Calculated properties

According to mBEEF, the (001) surface of SrPt2As2 (P21/c) (13.3 Å film) has a DOS within ~0.4 eV of EF of 0.440 states/eV per atom.
According to PBEsol+SOC, CoPd (P3m1, #156) has a DOS within ~0.4 eV of EF of 1.083 states/eV per atom, a maximum local spin moment of 1.970 Bohr magnetons and a largest orbital moment magnitude on any atom of 0.109 Bohr magnetons. Experiment gives Co0.5Pd0.5 (alloy, Fm-3m) an ordered moment of 1.97 μB (for Co, magnetic diffuse neutron scattering).
According to GGA-PBEsol, neutral Vac_Ru (site 4 of 4) in Ti3Ru8Al5 (I4mm, #107) (32-atom cell) has a DOS within ~0.4 eV of EF of 0.624 states/eV per atom.
At the optPBE-vdW level, HfZrTi2Ni4Si4 (Cm, #8) shows a DOS within ~0.4 eV of EF of 0.722 states/eV per atom and an enthalpy of mixing ΔH_mix from the Amm2 end members HfTiNi2Si2 and ZrTiNi2Si2 of 0.463 meV atom⁻¹.
According to vdW-DF-cx, Sb_As (8-fold site) in WAs2 (C2/m, #12) (1 in 24) has a DOS within ~0.4 eV of EF of 0.409 states/eV per atom.
At the r2SCAN+D3(BJ) level, Li2IrBr2Cl4 (P-1, #2) shows a DOS within ~0.4 eV of EF of 0.641 states/eV per atom and an enthalpy of mixing ΔH_mix from the R-3 end members Li2IrCl6 and Li2IrBr6 of 2.495 meV atom⁻¹.
At the HSE level, neutral Zr_Hf in MgHfZr6 (P4/mmm, #123) (32-atom cell) shows a DOS within ~0.4 eV of EF of 0.949 states/eV per atom.
According to rev-vdW-DF2, a neutral P vacancy in Y8GaP3Se4 (R-3m) (32-atom cell) has a DOS within ~0.4 eV of EF of 0.363 states/eV per atom.
At the SG4 level, a neutral Ru interstitial in TaRu3B (Pm-3m) (40-atom cell) shows a DOS within ~0.4 eV of EF of 0.426 states/eV per atom.
At the r2SCAN+rVV10 level, Ru_Co (site 4 of 7) in Co7Ni2Cu (P3m1, #156) (14.3% Ru) shows a DOS within ~0.4 eV of EF of 0.816 states/eV per atom, a spin polarization near the Fermi level of -44.74 %, a total magnetization of the cell of 12.53 Bohr magnetons and a maximum local spin moment of 1.951 Bohr magnetons.
According to r²SCAN, Ca_La in rhombohedral LaNiO3 (1 in 8) has a DOS within ~0.4 eV of EF of 0.106 states/eV per atom, a spin polarization near the Fermi level of 84.42 %, a total magnetization of the cell of 7 Bohr magnetons and a maximum local spin moment of 0.939 Bohr magnetons.
At the AM05 level, As_Bi in FeBi2O6 (P42/mnm, #136) (1 in 8) shows a DOS within ~0.4 eV of EF of 0.288 states/eV per atom, a spin polarization near the Fermi level of 19.09 %, a total magnetization of the cell of 15.85 Bohr magnetons and a maximum local spin moment of 3.540 Bohr magnetons.
According to DFT-LDA, neutral Vac_Ga (site 2 of 4) in Ga4N3As (Pmn21, #31) (32-atom cell) has a DOS within ~0.4 eV of EF of 0.237 states/eV per atom.
At the DFT-LDA level, Cl substituting for S (site 2 of 4) in ZrMo3S8 (Imm2) (1 in 16) shows a DOS within ~0.4 eV of EF of 0.271 states/eV per atom.
At the DFT-LDA level, NbTeS (P2/m, #10) shows a DOS within ~0.4 eV of EF of 0.554 states/eV per atom.
According to GGA-PBEsol, neutral Vac_Ti in TiNiSi4 (C2/m, #12) (36-atom cell) has a DOS within ~0.4 eV of EF of 0.354 states/eV per atom.